Computed values

## zirconium beryllium boride (Zr4BeB7) (P-6m2, no. 187), (30-31)-oriented surface
r2SCAN meta-GGA results
specific surface energy: 3.19 J/m2

## NiO36Si2Sr18Ti6 (Fmmm, no. 69)
r2SCAN meta-GGA results
shear modulus: 80 GPa
Young's modulus: 201 GPa

## trifluorosulfonium tetrafluoroborate (R3m, no. 160)
HSE06+D3 results
formation energy: -2.30 eV per atom
measured: (SF3)(BF4) (phase not stated): formation enthalpy = -2025 kJ/mol (298 K)

## SnSb2Se (R3m)
HSE06+D3 results
ρ: 6.62 g/cm3
energy relative to the most stable decomposition products: 52 meV per atom

## LiCa2Mg3 (P63/mmc)
r2SCAN meta-GGA results
ρ: 1.58 g/cm3
energy relative to the most stable decomposition products: 1 meV per atom
cohesion energy: 1.92 eV per atom
total density of states (TDOS) at E_F: 0.63 per eV per atom

## lithium manganese nitride (Li2Mn2N3) (C2/m, no. 12), (20-1)-oriented surface
r2SCAN meta-GGA results
workfunction: 2.86 eV

## Fe-Ni compound FeNi (I41/amd, no. 141)
r2SCAN meta-GGA results
average volume per atom: 11.3 Å³/atom
measured: FeNi (P4/mmm): volume = 11.49 Å³/atom (diffraction)

## layered lithium chromium oxide, temperature: 300
r²SCAN+U results
remark: without scattering by spins
phonon thermal conductivity κ_ph in the direction where it is highest, from the Boltzmann equation with r2SCAN+U at 300 K: 20.10 W/(m K)
average lattice thermal conductivity of the isotopically pure crystal at 300 K (BTE, r2SCAN+U): 15.41 W/(m K)
r2SCAN+U phonon thermal conductivity in the a direction at 300 K from Boltzmann transport theory: 20.10 W/(m K)
κ_lat,b (300 K, BTE, r²SCAN+U): 20.10 W/(m K)
phonon thermal conductivity in the c direction at 300 K from the BTE with r2SCAN+U force constants: 5.29 W/(m K)

## RbCuHfTe3 (Cmcm)
r²SCAN+rVV10 results
average volume per atom: 29.9 Å³/atom

## thallium hexafluorophosphate (P63/mmc, no. 194)
HSE06 hybrid DFT results
theoretical energy gap: 7.06 eV

## vanadium molybdenum nitride (V2MoN3) (P-6m2, no. 187)
r2SCAN meta-GGA results
bulk elastic modulus: 359 GPa

## Tl2Ca2O5 (Cmcm)
r2SCAN meta-GGA results
average volume per atom: 14.0 Å³/atom

## Li6RhH8 (Fm-3m)
isotropic Eliashberg theory in r²SCAN results
isotropic Migdal–Eliashberg critical temperature: 0.0 K

## scandium tantalum carbide (Sc2TaC2) (P-3m1, no. 164)
r²SCAN+D4 results
average volume per atom: 14.3 Å³/atom

## yttrium boride (YB) (P63/mmc, no. 194), spin-orbit: if heavy
r2SCAN meta-GGA results
r2SCAN logarithmically averaged phonon energy ħω_log, with the spin-orbit coupling correction if any: 20.7 meV
clean-limit London penetration depth (r2SCAN, with any spin-orbit correction): 60 nm
ξ_0 (clean limit, r2SCAN + any SOC correction): 81 nm
spread of the SC gap Δ(k) over the FS (r2SCAN, incl. any SOC correction): 92 %
r2SCAN λ⟨ω²⟩ with spin-orbit correction where applied: 588 meV²

## Ti3W (P21/m)
r2SCAN meta-GGA results
formation energy: 0.04 eV per atom

## zircon-type LuVO4 (I41/amd)
r2SCAN meta-GGA results
shear modulus: 58 GPa
Young's modulus: 154 GPa

## ordered Mg0.5Cd0.5Sb2 (F222, no. 22), temperature: 900, bands: hse06, carriers: electrons, doping: 19
r²SCAN's bands fitted to HSE06's (with spin-orbit coupling) results
electronic band gap used (HSE06 hybrid functional, spin-orbit effects included): 0.94 eV

## lanthanum zinc oxide (La5Zn2O2) (Ima2, no. 46)
r²SCAN+rVV10, with independent particles results
extinction coefficient k of the film at 248 nm: 1.36
n_film(248 nm): 1.45

## CuGaS2 (Pna21), (120) surface
r2SCAN meta-GGA results
specific surface energy: 0.55 J/m2

## PPbTe3 (R-3, no. 148)
r²SCAN with the gap of HSE06, with independent particles results
extinction coefficient k of the film at 365 nm: 2.77
n_film(365 nm): 3.45

## CuHg2GaS4 (I-4)
r2SCAN meta-GGA results
net magnetization: 0.00 μB per atom

## neodymium rhodium telluride (NdRhTe) (F-43m, no. 216)
r²SCAN+rVV10 results
shear modulus: 45 GPa
Young's modulus: 117 GPa

## SrFe2OS2 (Pmmn)
r2SCAN meta-GGA results
shear modulus: 32 GPa
Young's modulus: 81 GPa

## FGe4In4O13 (F-43m, no. 216)
r²SCAN+rVV10 results
variation of reflectance R with polarisation at 633 nm: 0 points
average interband ε_2 from 800 to 2500 nm: 0.7
mean absorption cross section per unit volume of a small sphere in water at wavelengths from 700 to 1350 nm: 11.9 μm² per μm³
mean absorption cross section per unit volume of a small sphere in water at wavelengths from 400 to 700 nm: 1.9 μm² per μm³

## iron orthosilicate (Pnma, no. 62)
r²SCAN+U results
thermal-conductivity-weighted median phonon mean free path Λ_50 at 300 K (Boltzmann transport, r2SCAN with Hubbard U): 16.6 nm
4-phonon to total scattering rate ratio τ_4ph⁻¹/τ_tot⁻¹ for heat-carrying modes (phonon BTE, r2SCAN+U, 300 K): 10.0 %

## Cu2SCl (Pmn21)
r²SCAN, from the optical spectrum results
free-carrier plasma frequency ω_p: 2.66 eV

## mercury telluride (HgTe6) (C2, no. 5), temperature: 300
derived from AMSET without the carriers' screening of phonons (r²SCAN's bands fitted to HSE06's, with spin-orbit coupling), and from the phonons' Boltzmann equation (r²SCAN+rVV10) results
zT_max (n-type, 300 K, calculated κ_lat): 0.76

## CdCuSb5Si3 (P1, no. 1)
r²SCAN+rVV10 results
bulk elastic modulus: 60 GPa

## Cu3Na6O12SnTi2 (C2/m, no. 12)
r²SCAN+U, with HSE06's ε∞ results
ω_max(Γ) with LO–TO splitting: 669 cm-1
static birefringence Δn(0): 2.26

## platinum boride (Pt2B) (P42/mnm, no. 136)
r2SCAN meta-GGA results
net magnetization: 0.00 μB per atom

## PbSnGeTe3 (Cm)
r²SCAN+rVV10 results
shear modulus: 22 GPa
Young's modulus: 54 GPa